Calculated properties

When LaZnAsO (P4/nmm) is measured, the band gap is 1.5 eV (tetragonal ZrCuSiAs-type, quoted from earlier work). G0W0 from r2SCAN gives ZrCuSiAs-type LaZnAsO (gap: G0W0, wavelength: 808, thickness: 500) a calculated Eg (G0W0, target gap for shifting the spectrum) of 1.61 eV.
Experiment gives Ba5Ta4O15 (P-3m1) a band gap of 4.06 eV (undoped). G0W0 from r2SCAN predicts that Ba5Ta4O15 (P-3m1, #164) (gap: G0W0, wavelength: 589, thickness: 500) has a calculated Eg (G0W0, target gap for shifting the spectrum) of 5.09 eV.